compound, symmetry, case, functional, remark, result, expt.
Zn₂(NH₂)F₃, "Cm, monoclinic", -, HSE06, -, calculated bandgap 5.11 eV, -
NaNdTi₂O₆, "Cmcm, orthorhombic", -, r²SCAN, 4f moments left out, magnetic moment per atom 0.00 μ_B/atom, -
titanium dioxide, "Pnma, orthorhombic", -, r²SCAN, -, E_f -3.26 eV per atom, TiO2 (phase not stated): formation enthalpy -939.7 kJ/mol (298.15 K)
TiMoO₂(PO₄)₂, "P4/n, tetragonal", -, r2SCAN+rVV10, -, E_f -2.50 eV per atom, -
NbP2, C2/m, -, r²SCAN, -, slope of wavenumber versus pressure for the highest mode at the Brillouin zone centre 4.33 cm⁻¹ per GPa; Grüneisen constant of the highest-wavenumber vibration at the Brillouin zone centre 1.56; Raman pressure coefficient ∂ω/∂p (highest-frequency Raman line) 4.33 cm⁻¹ per GPa; lowest mode Grüneisen parameter among Γ-point phonons above 50 cm⁻¹ -0.10; bulk modulus under hydrostatic pressure 158 GPa; highest Γ-point phonon frequency without LO–TO splitting 440 1/cm, -
NaReN2, P63/mmc, temperature: 300, r²SCAN, -, "phonon mean free path at 50% cumulative lattice thermal conductivity at 300 K (BTE, r2SCAN) 106.9 nm", -
La₂Yb₂Sb₃, "I2₁3, cubic", -, "a learned potential, quasi-harmonic to first order, on a structure that the potential relaxed and DFT didn't", -, coefficient of linear thermal expansion parallel to c at 300 K (machine learning force field) 13.8 10⁻⁶/K, -
HfTi₄N₅, "R3̄m, rhombohedral", -, r²SCAN, -, volume 9.9 Å3/atom, -
K₂MgGeCl₆, "Fm3̄m, cubic", -, HSE06, -, calculated bandgap 4.00 eV, -
Ca₃N₂H₄, "R3̄m, rhombohedral", "temperature: 300, carriers: electrons, doping: 19", r2SCAN's bands with HSE06's correction to the gap (without spin-orbit coupling), -, calculated bandgap used in the calculation 3.18 eV, -
KScTe₂, "R3̄m, rhombohedral", -, r2SCAN+rVV10, -, E_f -1.49 eV per atom, -
CaLaGaO₄, "Cmc2₁, orthorhombic", -, r²SCAN, without LO-TO splitting, highest-frequency Γ mode without LO–TO splitting 766 1/cm, -
Hg₃ScOF₇, "P3m1, trigonal", -, r2SCAN+D4, -, magnetic moment per atom 0.00 μ_B/atom, -
NbFePt₂, "P4/mmm, tetragonal", -, r²SCAN, -, site magnetic moment (max.) 3.33 μ_B; magnetization 0.00 T; absolute DOS spin polarization at EF 0.0 %; min(E_non-FM) − EFM -25.4 meV per magnetic atom, -
La4Pt2Au, C2/c, -, r²SCAN, -, mass per unit volume 9.46 g/cc; E_compound − E_competing phases 40 meV per atom; cohesive energy 5.33 eV per atom; D(EF) 0.94 per eV per atom, -
LiRaF₃, "P6₃/mmc, hexagonal", -, "r2SCAN, of the electrons alone, at long wavelengths", -, real part of the refractive index 1.594; Δn 0.003, -
BeICl, Pna21, -, HSE06, -, calculated bandgap 5.76 eV, -
ScTeCl, "Pmmn, orthorhombic", -, r2SCANh, -, magnetic moment per atom 0.00 μ_B/atom, -
TlC2O2, C2/m, -, r²SCAN, -, electronic contribution to the dielectric constant 4.61, -
LaNi4Si, P-6m2, -, r²SCAN, -, mass per unit volume 7.77 g/cc; E_compound − E_competing phases 59 meV per atom; cohesive energy 4.98 eV per atom; D(EF) 0.44 per eV per atom, -
CdCl2-type CdBr2, R-3m, -, r2SCAN+D4, -, static relative permittivity 7.4, "static permittivity 8.6 (C19, low frequency)"
LiCa3NbN4, C2/c, -, r²SCAN, -, calculated Kane parameter Ep for the transition across the lowest direct bandgap 0.02 eV, -
wurtzite-derived zinc silicon nitride, -, -, evGW0 from r2SCAN, -, smallest direct gap from eigenvalue self-consistent GW0 5.80 eV, -
rhombohedral perovskite cesium germanium triiodide, -, -, GW (G0W0@r2SCAN), -, calculated bandgap 1.43 eV, band gap 1.6 eV
YMgOsH₆, "F4̄3m, cubic", -, r²SCAN, -, highest Γ-point phonon frequency without LO–TO splitting 1844 1/cm; minimum optical vibrational frequency 131 1/cm; in-phase vibration frequency of H and its periodic replicas 1066 1/cm, -
SrZrN₂, "P4/mmm, tetragonal", -, r²SCAN, -, E_f -0.94 eV per atom, -
BaAuGe, Imm2, -, r²SCAN, -, E_f -0.72 eV per atom, -
TlTiS2, P-3m1, -, r²SCAN, -, magnetic moment per atom 0.00 μ_B/atom, -
KGa5Sn8O16, I-4, -, "r2SCAN with independent particles and HSE06's gap, at 589 nm", -, birefringence at 589 nm (if below the direct band gap) 0.042; n at 589 nm (for ħω < direct Eg) 1.98, -
Na₂ZnSi₅, "I4̄2d, tetragonal", -, PBE, -, magnetic moment per atom 0.00 μ_B/atom, -
Zr₃Nb₆Ge₂C₇, "R3̄m, rhombohedral", -, r²SCAN, -, volume 13.2 Å3/atom, -
RbCaBr3, Pnma, -, r²SCAN, -, electronic part of the relative permittivity at the r²SCAN level 2.82, -